CuAgCaSi2 in #119 by PET-MAD-S 1.6 (machine-learned potential) => lowest zone-center optical phonon frequency (negative if imaginary) 102.7 cm^-1
PdPtAuTa in #119 by DFT-r2SCAN => density 17.75 g/cm³, avg. NN distance r_NN 2.783 Å, unit cell dimension a 3.936 Å, lattice constant c 8.205 Å, average distance from the Au site to its 12 nearest neighbors 2.823 Å
ordered Sc0.2Al0.8N in #119, [100] axis strained by -2.25%, remaining dimensions unchanged by DFT (LDA) => computed VBM–CBM gap 2.41 eV; vs observed: Sc0.2Al0.8N (wurtzite, P63mc): band gap = 5.4 eV (film, optical absorption)
GaAgRhIr in #216 by MS2 (remark: doubtful: it includes the strain energy of another functional's geometry) => ΔH_f -0.02 eV atom⁻¹
NaGeSb in #186, under biaxial strain of +2% in the (0001) plane by PET-OMat-S (machine-learned potential) => lowest zone-center optical phonon frequency (negative if imaginary) 29.61 cm^-1
V3WZr2 in #166, at the lattice parameters of Zr2WMo3 by DFT-PBEsol => out-of-plane (c-axis) ρλ product 7.190 10⁻¹⁶ Ω m²
ordered Zn0.5Cd0.5Br2 in #17 by r2SCAN+D3(BJ)-ATM (remark: doubtful: it includes the strain energy of another functional's geometry) => ΔH_f -1.18 eV atom⁻¹
RuLa2Ca2 in #123 by AM05 => computed VBM–CBM gap 0.00 eV
CrSe2 in Pa-3 by DFT (LDA) => total magnetic moment per atom 0.71 μB/atom
Sr2Ag2PAs in P-6m2 by PET-MAD-S 1.6+D3(BJ) (machine-learned potential) (remark: without LO-TO splitting) => highest phonon wavenumber at q = 0 (without LO–TO splitting) 220 cm^-1
Li2PbS3 in Imm2 by DFT-PBEsol (remark: doubtful: two programs disagree under PBEsol) => reciprocal of the direction-averaged inverse hole effective mass 0.785 m_0
Ba2CuO3 in Immm by MACE-MPA-0 (machine-learned potential) (remark: without LO-TO splitting) => highest phonon wavenumber at q = 0 (without LO–TO splitting) 440 cm^-1